Task: estimate the PBEsol+SOC result for K1 Li1 Na1 Ni1 O2 (#119).
Answer: net moment 0.2 μB/atom

Q: What does optB86b-vdW give for Hf1 Mo1 S6 Sn1 (#156) (at 2 GPa)?
A: The density of states within about 0.2 eV of the Fermi level is 0.209 states/eV per atom.

Task: estimate the PET-OMat-S (machine-learned potential) result for Ni5 Pt6 Si1 (#65).
Answer: lowest optical phonon at the zone centre (negative if imaginary) 67.14 cm⁻¹

Q: What does HISS give for Ga1 Si1 Sn1 Y1 (#123) (+3% biaxial strain in the (110) plane, other dimensions held)?
A: The density of states within about 0.2 eV of the Fermi level is 0.316 states/eV per atom, the energy relative to the unstrained cell is 20.18 meV/atom and the mean in-plane stress, positive in tension is 4.732 GPa.

Q: What does SOGGA give for Cu3 Mo1 Ti3 (#160) (at 4.5 GPa)?
A: The density of states within about 0.2 eV of the Fermi level is 0.935 states/eV per atom.

Task: estimate the PBEsol result for Co2 Fe9 Ni1 (#123) (remark: without LO-TO splitting).
Answer: top optical phonon 319 cm-1

Task: estimate the HSE06+D3 result for C14H8S2 (#14) (at 4 GPa).
Answer: volume 9 Å³/atom

Q: What does r2SCAN give for Nb8Sn3AuC4 (Imm2) (at 3 GPa)?
A: The density of states within about 0.4 eV of the Fermi level is 0.478 states/eV per atom.

Task: estimate the r2SCAN result for B2 Ga2 N3 P1 (#160).
Answer: energy of formation -0.5 eV/atom

Q: What does HSE03 give for Au3 W1 (#59)?
A: The calculated band gap is 0.0 eV.

Task: estimate the PBEsol+SOC result for Ni4 Pt1 (#87) (+2.4% biaxial strain in the (001) plane, other dimensions held).
Answer: net moment 0.6 μB/atom

Task: estimate the r2SCAN result for KZnCoH6 (P312) (at 10 GPa).
Answer: mean electron mass 1.23 m_e

Q: What does TASK give for Pb4 Se3 Sn1 Te2 (#107)?
A: The mean electron mass is 0.28 m_e.

Task: estimate the r2SCAN result for Yb2Sc2O (P4/mmm) (at 8 GPa).
Answer: volume 19 Å³/atom

Q: What does r²SCAN-L give for Pt3 Sn1 Te8 (#164)?
A: The density of states within about 0.4 eV of the Fermi level is 0.381 states/eV per atom.

Q: What does SevenNet-0 (machine-learned potential) give for Mg2 O6 Sb1 Y1 (#146)?
A: The bulk modulus is 142 GPa.

Task: estimate the r2SCAN result for Ag1 Pd3 Sc2 (#99).
Answer: lattice constant a 3.416 Å, lattice constant c 8.895 Å, density 8.270 g/cm³, mean distance to the nearest neighbour 2.786 Å, shortest distance from Pd to its first shell of neighbours 2.731 Å and longest distance from Pd to its first shell of neighbours 3.416 Å

Task: estimate the LDA result for As1 In2 P1 (#123) (+0.75% shear strain between [001] and [110]).
Answer: density of states within about 0.2 eV of the Fermi level 0.599 states/eV per atom

Q: What does HSE06 give for Co2Ni2GeSi (P4mm) (remark: doubtful; without LO-TO splitting)?
A: The top optical phonon is 385 cm-1.

Task: estimate the r²SCAN+rVV10 result for Ba1 N2 Zr1 (#129) (+3% uniaxial strain along [001]).
Answer: hole mass (harmonic mean over directions) 0.534 m_e, energy relative to the unstrained cell 4.613 meV/atom and uniaxial stress, positive in tension 2.741 GPa

Q: What does PBEsol give for Al6 Pt1 Ru5 (#65) (on the lattice of PtNi5Al6)?
A: The calculated band gap is 0.0 eV.

Task: estimate the GW (G0W0@PBEsol) result for La1 Rb1 Se2 (#166).
Answer: calculated smallest direct gap 3.612 eV

Task: estimate the PBEsol result for As1 Ga5 N2 P2 (#44) (+2% uniaxial strain along [010]) (remark: doubtful).
Answer: hole mass (harmonic mean over directions) 0.139 m_e

Q: What does HSE06+D3(BJ) give for Mo2 Nb1 Se4 Te2 (#187) (-0.8% uniaxial strain along [11-20])?
A: The largest spin moment on one atom is 0.326 μB.

Task: estimate the DSH result for AgHgSI (Pmma) (+1.6% biaxial strain in the (001) plane).
Answer: calculated smallest direct gap 2.812 eV

Q: What does GW (G0W0@r²SCAN) give for Cd3 S1 Se5 Zn3 (#8)?
A: The calculated band gap is 2.1 eV.

Task: estimate the SCAN+rVV10 result for Pb8 S3 Se4 Te1 (#123).
Answer: energy of formation -0.5 eV/atom

Q: What does PBEsol give for Al1 As1 Ga5 P5 (#156)?
A: The hole mass (harmonic mean over directions) is 0.244 m_e.

Task: estimate the HSE06 result for Ni4 Sc1 Zn1 (#216) (+1.5% biaxial strain in the (001) plane, other dimensions held).
Answer: calculated band gap 0.0 eV

Q: What does SOGGA give for Ag2GeS3 (Cc) (remark: doubtful: it includes the strain energy of another functional's geometry)?
A: The energy relative to the Imm2 order is -16.41 meV/atom.

Q: What does r2SCAN give for alpha-gallium oxide (-1.2% biaxial strain in the (10-10) plane)?
A: The volume is 10 Å³/atom.
As measured, unstrained Ga2O3 (C2/m) has a volume of 10.44 Å³/atom (273 K, diffraction).

Task: estimate the HSE06 result for Hf5Bi4 (I4/m) (+1.6% biaxial strain in the (001) plane).
Answer: volume 27 Å³/atom